DFT results

Crystal  Symmetry  Functional  Remark  Result  expt.
AlYH6  R-3m, No. 166  HSE06  -  calculated E_g^dir 3.78 eV  -
alpha-Bi2Mg3  P-3m1, No. 164  HSEsol  -  calculated E_g^dir 0.37 eV; volumetric mass density 5.99 g cm⁻³; ΔE vs. competing phases -89 meV/atom  density = 5.945 g/cm³ (298 K)
Sr4CaO5  I4/m  HSE06  -  calculated E_g^dir 4.97 eV; volumetric mass density 4.75 g cm⁻³; ΔE vs. competing phases 18 meV/atom  -
TaNaF6  Fm-3m, No. 225  PBE  -  calculated E_g^dir 6.44 eV  -
Ba5O2S3  I4/mmm, No. 139  HSE06  -  calculated E_g^dir 1.45 eV  -
Au2PbBaSe4  I222, No. 23  HSE06  -  calculated E_g^dir 0.24 eV  -
Mg3CuO4  I4/mcm, No. 140  r²SCAN  -  calculated E_g^dir 0.29 eV  -
TaAgO3  Cmcm, No. 63  HSE06  -  calculated E_g^dir 3.83 eV  -
Li2FeO3  Fddd  HSE06  -  calculated E_g^dir 2.49 eV; volumetric mass density 3.82 g cm⁻³  -
PbGe2O6  P-31m  HSEsol  -  calculated E_g^dir 2.14 eV; calculated band gap including spin-orbit coupling 2.07 eV; volumetric mass density 7.93 g cm⁻³; ΔE vs. competing phases 7 meV/atom  -
Cs2O  Pnnm  HSE06  -  calculated E_g^dir 2.53 eV  Cs2O (R-3m): smallest direct gap = 2.2 eV (powder, 4.2 K, optical absorption)
Fe(OH)Cl  Cmc21  r²SCAN  -  calculated E_g^dir 1.11 eV  -
MnCoTeO6  P-421m, No. 113  r2SCAN+U  -  calculated E_g^dir 0.35 eV  -
SnAg2Te2Se  Cm, No. 8  HSE06  -  calculated E_g^dir 0.24 eV; volumetric mass density 5.81 g cm⁻³; ΔE vs. competing phases 5 meV/atom  -
FeMnCs2Cl6  P-3m1, No. 164  r2SCAN+U+rVV10  -  calculated E_g^dir 3.05 eV  -
NiCoO3  R-3m  r²SCAN  -  calculated E_g^dir 1.06 eV  -
Cs2P4S11  C2, No. 5  HSE06  -  calculated E_g^dir 2.89 eV  -
BC2N  P3m1, No. 156  HSE06  -  calculated E_g^dir 7.38 eV  -
Bi2MgPtO6  P21/c  HSE06  -  calculated E_g^dir 2.90 eV  -
SnPtPrNa  F-43m, No. 216  HSE06  4f levels left out  calculated E_g^dir 1.46 eV  -
Ag3SbS3  P63, No. 173  HSE06  -  calculated E_g^dir 2.36 eV  -
Ni3Zn2F12  R-3, No. 148  r2SCAN+U  -  calculated E_g^dir 1.45 eV  -
AgAs2O6  C2/m, No. 12  HSE06  -  calculated E_g^dir 2.11 eV; volumetric mass density 5.94 g cm⁻³  -
ZnBaF4  I41/a, No. 88  HSE06  -  calculated E_g^dir 7.61 eV  -
As2TeSeS  P1  HSE06  -  calculated E_g^dir 1.06 eV  -
CuGd2RbS4  Cmcm, No. 63  PBE  -  calculated E_g^dir 1.11 eV  -
La4O4Se3  C2/m  r2SCAN+rVV10  -  calculated E_g^dir 1.60 eV  La4O4Se3 (Amm2): band gap = 1.89 eV (diffuse reflectance)
Bi2Se3  C2/m, No. 12  HSE06+D3  -  calculated E_g^dir 0.73 eV; volumetric mass density 8.17 g cm⁻³; ΔE vs. competing phases 54 meV/atom  Bi2Se3 (R-3m): density = 7500 kg/m³; Bi2Se3 (tetradymite, R-3m): band gap = 0.27 eV (298 K)
KF  F-43m, No. 216  HSE06  -  calculated E_g^dir 7.25 eV  KF (Fm-3m): band gap = 10.8 eV
Fe2KF6  Imma, No. 74  r2SCAN+U  -  calculated E_g^dir 0.87 eV  -
AlCaLiP2  Cmc21, No. 36  HSE06  -  calculated E_g^dir 1.77 eV; volumetric mass density 2.39 g cm⁻³  -
AlAsO4  I41md, No. 109  HSE06  -  calculated E_g^dir 2.90 eV  -